DFT results

Task: estimate the r²SCAN result for the Cr_Hf defect in Hf2 Si1 (No. 140) (1 out of 16).
Answer: cell length a 6.477 Å, cell length c 5.159 Å, average distance from the dopant site to its 15 nearest neighbors 3.104 Å and change in average atomic volume -2.325 %

Q: What does r²SCAN give for Ga2Te5 (I4/m)?
A: The cell length a is 8.145 Å and the cell length c is 6.917 Å.
As measured, it has a = 7.913, c = 6.848 Å (X-ray diffraction).

Q: What does r²SCAN give for Ge1 Hg3 Ni4 (No. 69)?
A: The cell length a is 6.094 Å, the b is 6.093 Å, the cell length c is 12.59 Å, the calculated density is 12.91 g cm⁻³, the ⟨dNN⟩ is 2.621 Å and the avg. distance from Hg to its 12 NNs is 2.819 Å.

Q: What does r²SCAN give for Se substituting for S (6-fold site) in ScTl2BiS4 (P2/m) (1 in 16)?
A: The cell length a is 6.929 Å, the b is 3.955 Å, the cell length c is 7.788 Å, the average distance from the dopant site to its 6 nearest neighbors is 3.023 Å and the change in average atomic volume is 0.740 %.